Computed values

| compound | symmetry | system | theory | remark | result | observed |
|---|---|---|---|---|---|---|
| Al3GaSb2As2 | Cmm2 | +1.2% biaxial strain in the (001) plane | DFT (PBEsol) | doubtful | conduction-band effective mass 0.12 m_0 | - |
| monoclinic IrPt2Ni5Si8 | Pm, #6 | +1.2% biaxial strain in the (001) plane | PET-MAD-S 1.6 (machine-learned potential) | - | E_strained − E_unstrained 3.770 meV per atom; mean in-plane normal stress in the tension-positive convention 3.796 GPa | - |
| monoclinic BaSr3Pb4 | Cm, #8 | +1% biaxial strain in the (001) plane | PET-MAD-S 1.6 (machine-learned potential) | - | cell volume per atom 38.8 Å^3/atom | - |
| hexagonal CuMg4As3 | P-6m2, #187 | at 6 GPa | SevenNet-0 (machine-learned potential) | doubtful: it relaxed to a cell whose proportions differ from the given one's by over 8% | cell volume per atom 18.9 Å^3/atom | - |
| trigonal PtTe2 | P-3m1, #164 | - | r²SCAN+rVV10 | - | frequency of the lowest Γ-point optical mode (negative values denote imaginary frequencies) 107.3 cm^-1 | - |
| 6H-SiC | P63mc | started as P63mc (form 2) | DFT-LDA | doubtful: it includes the strain energy of another functional's geometry | enthalpy of formation -0.29 eV atom⁻¹ | formation enthalpy = -65.2 kJ/mol (6H, 298 K) |
| tetragonal BaCa2PAs | P4mm, #99 | +1.6% biaxial strain in the (100) plane, other dimensions held | HSE06@PBE | - | theoretical direct band gap 2.375 eV | - |
| monoclinic Sc2Al3B3N8 | Pm, #6 | at 4 GPa | DFT (PBEsol) | - | theoretical VBM–CBM gap 1.93 eV | - |
| trigonal Co5Ag2Cu | P3m1, #156 | - | DFT (PBEsol) | - | enthalpy of formation 0.26 eV atom⁻¹ | - |
| cubic NaI | Fm-3m, #225 | +2.4% biaxial strain in the (110) plane | DFT (PBEsol) | - | static εr 7.9 | unstrained NaI (Fm-3m): static permittivity = 7.28 (293 K) |
| tetragonal AlNbO4 | P-4m2, #115 | - | DFT (PBE) | doubtful | hole effective mass (harmonic mean over directions) 1.064 m_0 | - |
| triclinic Ge2Sb2Te5 | P1, #1 | P1 order with 50% unlike pairs | PET-OMAD-S (machine-learned potential) | - | enthalpy of formation -0.08 eV atom⁻¹ | Ge2Sb2Te5 (layered tetradymite-like, P-3m1): formation enthalpy = -0.1107 eV/atom (298 K, silver-saturated, extrapolated from 455-505 K, EMF of galvanic cells) |
| Pb3Cd3S2Se4 | P4mm | +0.8% biaxial strain in the (110) plane | r2SCAN meta-GGA | - | E_strained − E_unstrained 1.044 meV per atom; mean in-plane normal stress in the tension-positive convention 0.946 GPa | - |
| monoclinic HfTaSi3Ge | Cm, #8 | - | DFT (PBEsol) | - | enthalpy of formation -0.45 eV atom⁻¹ | - |
| wurtzite SiGe | P63mc | - | r2SCAN meta-GGA | - | compression modulus 86 GPa | - |
| NbN | P63mc | - | SevenNet-l3i5 (machine-learned potential) | - | energy per atom referenced to form 1 in space group P63/mmc 175.2 meV per atom | - |
| TaMoO4 | - | atomically thin sheet, +1.5% biaxial strain in its plane | RPBE | - | average DOS within approximately ±0.2 eV of the Fermi level 0.280 states/eV per atom | - |
| trigonal GaAlAsSb | P3m1, #156 | - | HSE06@PBE | - | theoretical VBM–CBM gap 0.74 eV | - |
| trigonal InAlPAs | P3m1, #156 | - | r2SCAN meta-GGA | - | elastic stiffness constant C33 153.1 GPa; elastic stiffness constant C44 30.94 GPa; Poisson's ratio (Voigt–Reuss–Hill average) 0.276; empirically predicted hardness HV 5.709 GPa; speed of sound (longitudinal, polycrystalline) 5.359 km/s; S-wave velocity of the polycrystalline material 2.983 km/s | - |
| cubic Ba2NiWO6 | Fm-3m, #225 | - | PBE0 | - | theoretical VBM–CBM gap 4.99 eV | band gap = 3.2 eV (powder, UV-visible diffuse reflectance) |
| α-Bi2O3 | P21/c, #14 | +3% biaxial strain in the (010) plane, other dimensions held | r2SCAN meta-GGA | - | conduction-band effective mass 0.78 m_0 | - |
| trigonal HfSi4C5 | P3m1, #156 | - | DFT (PBEsol) | - | unit cell dimension a 3.152 Å; length of lattice vector c 13.19 Å; mass per unit volume 5.134 g cm⁻³; avg. NN distance rNN 1.916 Å | - |
| orthorhombic YB3O6 | Ibam, #72 | - | DFT (PBEsol) | - | cell volume per atom 9.7 Å^3/atom | - |
| cubic MnRhNiGe | F-43m, #216 | - | DFT (PBE) | - | net magnetic moment μ 1.04 Bohr magnetons per atom | - |